Simulation summary

Pb3SnS4 in C2/m, (010) face, 4.1 Å film by HSE03 => ionization potential 5.1 eV
Hf3ZrC2N2 in R3m, (11-20) surface, 6.5 Å film by GGA-PBEsol => surface energy 3.4 J/m²
CaNb6Sn6 in P6/mmm, Pb_Sn (site 2 of 3), 1 in 18 by GGA-PBEsol => substitution energy 0.7 eV
scheelite-type CaMoO4, P_O, 1 in 16 by GW (G0W0@r2SCAN) => theoretical widest gap near the Fermi level 2.191 eV, theoretical gap between filled and empty levels 2.191 eV [experiment: undoped CaMoO4 (I41/a): band gap 4.76 eV (single crystal, optical absorption edge)]
Zr6IrSn2 in P-62m, Bi_Sn, 1 in 6 by N12 (remark: doubtful: it includes the strain energy of another functional's geometry) => substitution energy 0.5 eV
Tl2ReCl6 in Fm-3m by HSE (remark: not the ground state) => theoretical widest gap near the Fermi level 2.596 eV, theoretical gap between filled and empty levels 2.596 eV, largest spin moment on one atom 2.593 μB
Ba5Au2O8 in I4/mmm, Zn_Au, 1 in 4 by r²SCAN => substitution energy -0.6 eV
NiAs-type BaO in P63/mmc, (10-10) surface, 9.7 Å film by mBEEF => ionization potential 1.9 eV [experiment: BaO (Fm-3m): ionisation energy 5 eV (photoemission threshold)]
Sc3RuAl3Sn2 in P-62m, Hf_Sc, 1 in 9 by r²SCAN => lattice constant a 6.966 Å, lattice constant c 4.178 Å, mean distance from the doped site to its 11 nearest neighbours 3.099 Å, change in volume per atom -0.353 %
RuRh3 in Pm-3m, (311) face, 9.1 Å film by r²SCAN => density of states within about 0.2 eV of the Fermi level 1.480 states/eV per atom
InBiO4 in Cmmm by GGA-PBEsol => formation energy -1.2 eV per atom
ErSnGe in Cmcm by GGA-PBEsol => volume 23 Å³ per atom
FePt8, (100) thin film, about 8 Å thick ({110} on the underlying cubic axes), with Ag for the outermost Pt by HSE => work function 4.1 eV
Li2PtAl in F-43m, neutral Li-on-Pt antisite, 64-atom cell by GGA-PBEsol => density of states within about 0.4 eV of the Fermi level 0.344 states/eV per atom
MgLaPd in P-62m, (10-10) face, 6.6 Å film by r2SCAN+SOC => density of states within about 0.2 eV of the Fermi level 0.841 states/eV per atom
VCrPd14 in P4/mmm, neutral Va_Pd (site 5 of 5), 32-atom cell by HSE12s => density of states within about 0.4 eV of the Fermi level 0.496 states/eV per atom, spin polarisation near the Fermi level 45.29 %, largest spin moment on one atom 3.678 μB